- SrMg3Sb2H2 (P-3m1): r²SCAN E_form -0.5 eV/atom
- Sc3CuC4 (Immm): r²SCAN E_form -0.4 eV/atom
- monoclinic MoNbRbO6 (P2, monoclinic): r²SCAN E_form -2.5 eV/atom
- trigonal AgPd2Li3 (P-3m1, trigonal): r²SCAN E_form -0.3 eV/atom
- tetragonal RhBaNaH4 (P4/nmm, tetragonal): r²SCAN E_form -0.5 eV/atom
- monoclinic MoNb2Si2 (C2/m, monoclinic): r²SCAN E_form -0.4 eV/atom
- SrLaNi3CuP4 (Pmm2): r²SCAN E_form -0.9 eV/atom
- orthorhombic Li2GeO3 (Cmc2_1, orthorhombic): r2SCAN+rVV10 E_form -2.2 eV/atom
- CaInSn3Sb3 (Pm-3m): r2SCAN+rVV10 E_form -0.1 eV/atom
- orthorhombic BeOHF (Pmn2_1, orthorhombic): r²SCAN E_form -2.4 eV/atom
- tetragonal Bi2Rh6Cs3As4 (I4mm, tetragonal): r²SCAN E_form -0.6 eV/atom
- tetragonal Au4Sc (I4/m, tetragonal): r²SCAN E_form -0.6 eV/atom; vs lab value: formation enthalpy = -286.5 kJ/mol (high-temperature direct synthesis calorimetry)
- Na2Sr2TeS4 (C2/m): r²SCAN E_form -1.5 eV/atom
- tetragonal Zn2Cu2Y5Ca3 (P4/mmm, tetragonal): r²SCAN E_form -0.2 eV/atom
- triclinic RhInAg2F8 (P-1, triclinic): r2SCAN+rVV10 E_form -1.9 eV/atom
- orthorhombic V2O5 (Cmcm, orthorhombic): r²SCAN E_form -2.4 eV/atom; vs lab value: V2O5 (Pmmn): formation enthalpy = -1600 kJ/mol (298 K)
- cubic Cd2AuPd (Fm-3m, cubic): GGA-PBEsol E_form -0.3 eV/atom
- K2Ge2O5 (Cc): r2SCAN+rVV10 E_form -1.9 eV/atom
- tetragonal ordered Ta0.5Nb0.5BO4 (I-4m2, tetragonal): r²SCAN E_form -2.9 eV/atom
- anti-K2NiF4-type Bi2Ca4O: r2SCAN+rVV10 E_form -1.8 eV/atom
- tetragonal AgPdNi2N (P4/mmm, tetragonal): r²SCAN E_form 0.1 eV/atom
- rhombohedral LuCsO2 (R32, rhombohedral): r²SCAN E_form -2.8 eV/atom
- tetragonal BiCaTe2 (P4/mmm, tetragonal): r²SCAN E_form -1.0 eV/atom
- tetragonal BiSc2Sb (P4/mmm, tetragonal): r2SCAN+rVV10 E_form -1.0 eV/atom
- monoclinic MgPH (C2, monoclinic): r2SCAN+rVV10 E_form -0.4 eV/atom
- orthorhombic NbNaK2O4 (Amm2, orthorhombic): r²SCAN E_form -2.2 eV/atom
- orthorhombic HgTlLi3Te3 (Pmm2, orthorhombic): r2SCAN+rVV10 E_form -0.7 eV/atom
- orthorhombic CuZrH3 (Cmcm, orthorhombic): r²SCAN E_form -0.4 eV/atom
- hexagonal AcC6 (P6/mmm, hexagonal): r²SCAN E_form -0.1 eV/atom
- trigonal Ca2N (P-3m1, trigonal): r2SCAN+rVV10 E_form -0.9 eV/atom
- tetragonal PbPd5Li2 (P4/mmm, tetragonal): r²SCAN E_form -0.3 eV/atom
- rhombohedral InCu2Sr (R-3m, rhombohedral): r²SCAN E_form -0.2 eV/atom